Calculated properties

At the r²SCAN level, Sm3Cu4Ge4 [Immm] (remark: 4f levels left out) shows a calculated Eg of 0.00 eV.
At the r2SCAN+rVV10 level, BaLaAuS3 [Pnma] shows a calculated Eg of 2.03 eV.
At the r²SCAN level, orthorhombic BaCu2Ge3O9·H2O [Cmcm] shows a calculated Eg of 1.42 eV.
At the r²SCAN level, monoclinic AgGa4Bi [C2/m] shows a calculated Eg of 0.00 eV.
As measured, Ba2CaB6O12 (R-3) has an optical gap of 6.97 eV (single crystal, UV transmission cutoff). At the HSE06 level, rhombohedral Ba2CaB6O12 [R-3c] shows a calculated Eg of 6.77 eV.
At the r²SCAN level, KCoAu3(CN)6 [P312] shows a calculated Eg of 1.39 eV.
At the r²SCAN level, Na2ZnV2O7 [P-421m] shows a calculated Eg of 3.58 eV.
According to HSE06, monoclinic K2LiPaO4 [P2/m] has a calculated Eg of 4.99 eV.
At the HSE06 level, CsN2H5S2O6 [P212121] shows a calculated Eg of 7.09 eV.
At the HSE06 level, orthorhombic KPdNpSe3 [Cmcm] shows a calculated Eg of 0.00 eV.
According to r²SCAN, tetragonal CaMg8Rh4 [I4/mmm] has a calculated Eg of 0.00 eV.
According to HSE06, monoclinic Rb2La2NpS6 [C2/m] has a calculated Eg of 2.81 eV.